DFT results

| Formula | Space group | Case | Functional | Remark | Result | experiment |
|---|---|---|---|---|---|---|
| ScZn2In | P4/mmm | - | optB86b-vdW | - | calculated band gap 0.0 eV | - |
| Ti2Ta2Cr | P-1 | - | HSE | - | atomic volume 16 Å3/atom | - |
| Tl2SBr5Cl | I4mm | - | GGA-PBEsol | - | maximum zone-centre vibrational frequency of the computational cell 311.2 cm^-1 | - |
| W3PN2 | R32 | - | DFT-LDA | - | atomic volume 12 Å3/atom | - |
| HfTiAg4Al2 | P-6m2 | on the lattice of HfTiPd4Al2 | HSE | - | density of states within about 0.2 eV of the Fermi energy 0.389 states/eV per atom | - |
| NbPt2 | Immm | - | TM | - | atomic volume 16 Å3/atom | volume 15.60 Å³/atom (diffraction) |
| Hf3Mn2In | Cmmm | on the lattice of Hf3Ti2In | PBEsol+DMFT | - | maximum PM-phase persistent d-shell moment 3.316 Bohr magnetons; instantaneous d-shell moment (maximum over sites) 3.536 Bohr magnetons | - |
| Lu2Te3 | P21/m | - | r²SCAN+D3(BJ) | doubtful: it includes the strain energy of another functional's geometry | formation energy -1.5 eV per atom | - |